First-principles data

compound & symmetry & theory & calculated minimum direct band gap [eV] & observed \\
\hline
SrIn12O19 & P63/mmc & HSE06 & 1.88 & - \\
ordered AgIn0.5Ga0.5Te2 & I-4, #82 & HSE06 & 1.13 & AgIn0.5Ga0.5Te2 (alloy, I-42d): band gap = 1.12 eV (film, 295 K, optical absorption edge) \\